{"formula": "GaAl2B3As6", "sg": "P3m1", "xc": "MACE-MPA-0 (machine-learned potential)", "average volume per atom [Å3/atom]": 19}
{"formula": "L12 TaRh3", "measured": "volume = 14.38 Å³/atom (diffraction)", "xc": "DFT-r2SCAN", "average volume per atom [Å3/atom]": 14}
{"formula": "CoIr2Si6", "sg": "P-3m1", "case": "+2% strain applied along the [1-100] axis", "xc": "DFT-PBE", "average volume per atom [Å3/atom]": 15}
{"formula": "indium monosulfide (InS)", "sg": "Pnnm", "case": "Pnnm starting model", "measured": "volume = 23.29 Å³/atom (diffraction)", "xc": "MACE-MPA-0 (machine-learned potential)", "remark": "doubtful: it relaxed to a cell whose proportions differ from the given one's by over 8%", "average volume per atom [Å3/atom]": 25}
{"formula": "MgZn5S4Te2", "sg": "P3m1", "xc": "DFT-PBEsol", "average volume per atom [Å3/atom]": 23}
{"formula": "SiGe", "sg": "Cm", "xc": "GFN1-xTB (tight binding)", "average volume per atom [Å3/atom]": 23}
{"formula": "ZrSiO4", "sg": "P2", "measured": "ZrSiO4 (I41/amd): volume = 10.90 Å³/atom (diffraction)", "xc": "MACE-MPA-0 (machine-learned potential)", "average volume per atom [Å3/atom]": 19}
{"formula": "CsTlBrF2", "sg": "Imm2", "xc": "DFT-PBE", "average volume per atom [Å3/atom]": 29}
{"formula": "rock salt gallium(III) nitride", "sg": "Fm-3m", "measured": "GaN (P63mc): volume = 11.52 Å³/atom (diffraction)", "xc": "DFT-PBEsol", "average volume per atom [Å3/atom]": 9}
{"formula": "HfZrN2", "sg": "C2/m", "xc": "DFT-PBE", "average volume per atom [Å3/atom]": 12}
{"formula": "thallium gallium telluride (TlGaTe2)", "sg": "I4/mcm", "case": "-1.5% strain applied along the [001] axis", "measured": "unstrained TlGaTe2 (I4/mcm): volume = 30.48 Å³/atom (diffraction)", "xc": "DFT-PBE", "average volume per atom [Å3/atom]": 32}
{"formula": "Hf2CoNi3Si4", "sg": "C222", "case": "biaxially strained by -1.5% in the (100) plane", "xc": "DFT-PBE", "average volume per atom [Å3/atom]": 13}